optB88-vdW gives HfNbTe (P4/nmm, no. 129) a volume of 23.4 Å³/atom.

r²SCAN predicts that Te2S (C2, no. 5) has a volume of 32.1 Å³/atom.

Experimentally, Li3VO4 (Pmn21) has a volume of 10.65 Å³/atom (diffraction). r²SCAN+rVV10 gives Li3VO4 (Pmn2_1, no. 31) a volume of 10.3 Å³/atom.

r²SCAN gives ordered MnSe0.5S0.5 (P-6m2, no. 187) a volume of 18.4 Å³/atom.

r²SCAN predicts that CaPdSn (F-43m, no. 216) has a volume of 24.6 Å³/atom.

r²SCAN predicts that LuMgIn2 (I4/mmm, no. 139) has a volume of 23.4 Å³/atom.

r²SCAN predicts that Rb5TlS4 (P-42m, no. 111) has a volume of 37.7 Å³/atom.

r²SCAN gives GdMgFeH6 (F-43m, no. 216) a volume of 8.4 Å³/atom.

As measured, Ca3MgSi2O8 (P21/c) has a volume of 11.68 Å³/atom (diffraction). r²SCAN gives Ca3MgSi2O8 (P21/c) a volume of 11.7 Å³/atom.

r²SCAN predicts that Cs2Tl2V2O7 (R-3m, no. 166) has a volume of 22.0 Å³/atom.

r²SCAN+rVV10 gives RaMo3Se3 (P6_3/m, no. 176) a volume of 23.1 Å³/atom.

HSE06+D3 gives NaZnAs (Pnma, no. 62) a volume of 18.2 Å³/atom.

r²SCAN gives Lu(BF4)F2 (P-42m, no. 111) a volume of 13.8 Å³/atom.

In the lab, MnP (Pnma) shows a volume of 12.34 Å³/atom (diffraction). r²SCAN predicts that MnP (P6_3/mmc, no. 194) has a volume of 14.1 Å³/atom.

Measurements on VH2 (Fm-3m) find a volume of 6.49 Å³/atom (diffraction). r²SCAN gives fluorite-type VH2 (non-spin-polarized) a volume of 6.1 Å³/atom.

Measurements on SbF3 (Ama2) find a volume of 16.76 Å³/atom (diffraction). HSE06+D3 gives SbF3 (Pnma, no. 62) a volume of 15.9 Å³/atom.